Calculated properties

Formula	Symmetry	Functional	Remark	Result	lab value
gallium monoarsenide	-	DFT (PBE)	doubtful	Poisson's ratio νH in the Hill approximation 0.226; longitudinal acoustic velocity (polycrystalline average) 4.730 km/s	Poisson's ratio = 0.244 (isotropic average of measured elastic constants), longitudinal speed of sound = 5.15 km/s (acoustic velocity for backward Brillouin scattering)
PdRbCsBr₆	F-43m	PET-OMAD-S+D3(BJ) (machine-learned potential)	-	Poisson's ratio νH in the Hill approximation 0.278; longitudinal acoustic velocity (polycrystalline average) 2.541 km/s; polycrystalline transverse sound velocity 1.409 km/s; elastic Debye temperature θD 152.3 K	-
Co₃Al	Pm-3m	optB88-vdW	-	Poisson's ratio νH in the Hill approximation 0.397	-
gray tin (elemental tin)	-	DFT (PBE)	-	Poisson's ratio νH in the Hill approximation 0.261; longitudinal acoustic velocity (polycrystalline average) 3.435 km/s; polycrystalline transverse sound velocity 1.955 km/s; elastic Debye temperature θD 194.4 K	Debye temperature = 210 K (gray); Sn (I41/amd): longitudinal speed of sound = 3320 m/s (298 K, rolled), transverse speed of sound = 1.67 km/s (293 K, isotropic solid); Sn (tetragonal, I41/amd): Poisson's ratio = 0.33 (298 K)
metallic silver	-	DFT (PBE)	-	Poisson's ratio νH in the Hill approximation 0.361; longitudinal acoustic velocity (polycrystalline average) 3.576 km/s; polycrystalline transverse sound velocity 1.668 km/s; elastic Debye temperature θD 214.1 K	Poisson's ratio = 0.37 (fcc, annealed), longitudinal speed of sound = 3600 m/s (typical value), transverse speed of sound = 1590 m/s (from measured elastic properties), Debye temperature = 215 K (fcc)
D03 Co₃Fe	-	DFT (PBE)	-	Poisson's ratio νH in the Hill approximation 0.341	-
A15 IrNb₃	-	DFT (PBEsol)	-	Poisson's ratio νH in the Hill approximation 0.304; longitudinal acoustic velocity (polycrystalline average) 5.723 km/s; polycrystalline transverse sound velocity 3.039 km/s; elastic Debye temperature θD 395.7 K	Debye temperature = 377 K (A15)
bcc elemental iron	Im-3m	DFT (PBEsol)	-	Poisson's ratio νH in the Hill approximation 0.300; longitudinal acoustic velocity (polycrystalline average) 6.469 km/s; polycrystalline transverse sound velocity 3.457 km/s; elastic Debye temperature θD 519.8 K	Poisson's ratio = 0.29 (polycrystal, 295 K), longitudinal speed of sound = 5900 m/s (typical value), transverse speed of sound = 3.23 km/s (polycrystal, 293 K), Debye temperature = 464 K (single crystal, from elastic constants, from literature single-crystal elastic constants)
rocksalt zirconium(IV) carbide	-	DFT (PBEsol)	-	Poisson's ratio νH in the Hill approximation 0.210; longitudinal acoustic velocity (polycrystalline average) 8.301 km/s; polycrystalline transverse sound velocity 5.028 km/s; elastic Debye temperature θD 708.6 K	Poisson's ratio = 0.196 (cubic, 293 K, polycrystal average from single-crystal data), longitudinal speed of sound = 8.24 km/s (298 K), Debye temperature = 649 K (NaCl type, calorimetric)
Li	Im-3m	r2SCAN+D3(BJ)	-	Poisson's ratio νH in the Hill approximation 0.361	Poisson's ratio = 0.359 (bcc)
ReHgO₃	Pm-3m	DFT (PBE)	-	Poisson's ratio νH in the Hill approximation 0.353; longitudinal acoustic velocity (polycrystalline average) 5.105 km/s; polycrystalline transverse sound velocity 2.430 km/s; elastic Debye temperature θD 352.6 K	-
Mo₃Cr	Fm-3m	DFT (PBE)	-	Poisson's ratio νH in the Hill approximation 0.301; longitudinal acoustic velocity (polycrystalline average) 6.572 km/s; polycrystalline transverse sound velocity 3.507 km/s; elastic Debye temperature θD 474.9 K	-
wolfram	-	r2SCAN meta-GGA	-	Poisson's ratio νH in the Hill approximation 0.290; longitudinal acoustic velocity (polycrystalline average) 5.275 km/s; polycrystalline transverse sound velocity 2.871 km/s; elastic Debye temperature θD 379.1 K	Poisson's ratio = 0.28 (bcc), longitudinal speed of sound = 5.41 km/s (bulk (plate) velocity, drawn), transverse speed of sound = 2879 m/s (bcc, polycrystal), Debye temperature = 315 K (bcc, calorimetric)
AlGaSb2	P-4m2	DFT (PBEsol)	doubtful	Poisson's ratio νH in the Hill approximation 0.262; polycrystalline transverse sound velocity 2.476 km/s; elastic Debye temperature θD 266.9 K	-
B1 calcium monoselenide	-	DFT-LDA	-	Poisson's ratio νH in the Hill approximation 0.233; longitudinal acoustic velocity (polycrystalline average) 5.119 km/s; polycrystalline transverse sound velocity 3.019 km/s; elastic Debye temperature θD 343.4 K	-
ThY₃	Pm-3m	r2SCAN meta-GGA	doubtful	Poisson's ratio νH in the Hill approximation 0.269; polycrystalline transverse sound velocity 1.874 km/s; elastic Debye temperature θD 194.1 K	-
rocksalt hafnium(III) nitride	-	r2SCAN meta-GGA	-	Poisson's ratio νH in the Hill approximation 0.253; longitudinal acoustic velocity (polycrystalline average) 6.063 km/s; polycrystalline transverse sound velocity 3.486 km/s; elastic Debye temperature θD 509.4 K	Poisson's ratio = 0.25 (cubic), Debye temperature = 421 K (calorimetric)
B1 scandium(III) nitride	-	DFT (PBEsol)	-	Poisson's ratio νH in the Hill approximation 0.191; longitudinal acoustic velocity (polycrystalline average) 9.982 km/s; polycrystalline transverse sound velocity 6.167 km/s; elastic Debye temperature θD 905.6 K	Debye temperature = 721 K
Zn₈AuAg₇	Pm-3m	MACE-MPA-0 (machine-learned potential)	-	Poisson's ratio νH in the Hill approximation 0.401	-
ZnCa₃O₄	P-43m	MACE-MPA-0 (machine-learned potential)	-	Poisson's ratio νH in the Hill approximation 0.358; longitudinal acoustic velocity (polycrystalline average) 5.797 km/s; polycrystalline transverse sound velocity 2.726 km/s; elastic Debye temperature θD 357.4 K	-
fcc indium metal	-	DFT (PBE)	-	Poisson's ratio νH in the Hill approximation 0.423; longitudinal acoustic velocity (polycrystalline average) 2.453 km/s; polycrystalline transverse sound velocity 0.897 km/s; elastic Debye temperature θD 100.3 K	In (I4/mmm): Poisson's ratio = 0.45 (cast), longitudinal speed of sound = 2.46 km/s (298 K), transverse speed of sound = 0.74 km/s (293 K); In (phase not stated): Debye temperature = 108 K (calorimetric, from low-temperature heat capacity)
elemental sodium	Im-3m	r2SCAN meta-GGA	-	Poisson's ratio νH in the Hill approximation 0.334	Poisson's ratio = 0.32 (bcc, polycrystal, derived from measured elastic moduli)
Mo₃In	Fm-3m	DFT (PBE)	-	Poisson's ratio νH in the Hill approximation 0.403	-
copper	-	DFT (PBEsol)	-	Poisson's ratio νH in the Hill approximation 0.350; longitudinal acoustic velocity (polycrystalline average) 5.085 km/s; polycrystalline transverse sound velocity 2.440 km/s; elastic Debye temperature θD 363.7 K	Poisson's ratio = 0.33 (fcc, approximate), longitudinal speed of sound = 4700 m/s (mean value), transverse speed of sound = 2.325 km/s (polycrystal, 295 K), Debye temperature = 315 K (3-layer polytype, calorimetric, fitted where Cm = half of 3R)
fcc scandium	-	DFT-LDA	-	Poisson's ratio νH in the Hill approximation 0.297; longitudinal acoustic velocity (polycrystalline average) 5.362 km/s; polycrystalline transverse sound velocity 2.883 km/s; elastic Debye temperature θD 340.2 K	Sc (P63/mmc): Poisson's ratio = 0.279 (polycrystal, 295 K), longitudinal speed of sound = 5.57 km/s, transverse speed of sound = 3.07 km/s; Sc (hex, P63/mmc): Debye temperature = 359 K (low-temperature value)
nickel diarsenide	Fm-3m	DFT (PBE)	-	Poisson's ratio νH in the Hill approximation 0.382; longitudinal acoustic velocity (polycrystalline average) 4.696 km/s; polycrystalline transverse sound velocity 2.051 km/s; elastic Debye temperature θD 269.2 K	-
B1 titanium(IV) carbide	-	r2SCAN+rVV10	-	Poisson's ratio νH in the Hill approximation 0.205; longitudinal acoustic velocity (polycrystalline average) 10.36 km/s; polycrystalline transverse sound velocity 6.310 km/s; elastic Debye temperature θD 960.5 K	Poisson's ratio = 0.188 (298 K), longitudinal speed of sound = 10.03 km/s (298 K), transverse speed of sound = 6.1 km/s (ceramic, 96% dense, pulse-echo ultrasonic), Debye temperature = 935 K (300 K)
Ge2S3Se	R-3m	DFT-LDA	-	Poisson's ratio νH in the Hill approximation 0.286; longitudinal acoustic velocity (polycrystalline average) 4.559 km/s; polycrystalline transverse sound velocity 2.498 km/s; elastic Debye temperature θD 309.0 K	-
LiGaGe	F-43m	DFT (PBEsol)	-	Poisson's ratio νH in the Hill approximation 0.216; longitudinal acoustic velocity (polycrystalline average) 4.756 km/s; polycrystalline transverse sound velocity 2.862 km/s; elastic Debye temperature θD 361.1 K	-
A15 AlMo₃	-	DFT-LDA	-	Poisson's ratio νH in the Hill approximation 0.274; longitudinal acoustic velocity (polycrystalline average) 6.909 km/s; polycrystalline transverse sound velocity 3.852 km/s; elastic Debye temperature θD 520.9 K	-
Ta	Im-3m	r2SCAN meta-GGA	-	Poisson's ratio νH in the Hill approximation 0.352; longitudinal acoustic velocity (polycrystalline average) 4.194 km/s; polycrystalline transverse sound velocity 2.005 km/s; elastic Debye temperature θD 255.4 K	Poisson's ratio = 0.342 (fiber), longitudinal speed of sound = 4159 m/s (293 K), transverse speed of sound = 2036 m/s (293 K), Debye temperature = 240 K (bcc)
Sn₂GeSiO₈	C2	DFT (PBEsol)	doubtful: two programs disagree under PBEsol	Poisson's ratio νH in the Hill approximation 0.007	-